When Ba2BiRuO6 (Cmcm) is measured, the volume is 15.85 Å³/atom (293 K, diffraction). At the r2SCAN level, Ba2BiRuO6 (barium bismuth ruthenium oxide) (P63/mmc) shows a volume of 16 A^3/atom.
According to r2SCAN, La3Y2Hf5N10 (R3m) has a volume of 14 A^3/atom.
Experiment gives Cu3Sn (Cmcm) a volume of 14.29 Å³/atom (293 K, diffraction). According to r²SCAN+rVV10, intermetallic Cu3Sn (P-3m1) has a volume of 16 A^3/atom.
At the r2SCAN level, intermetallic Zr12Co15Al32 (R-3m) shows a volume of 15 A^3/atom.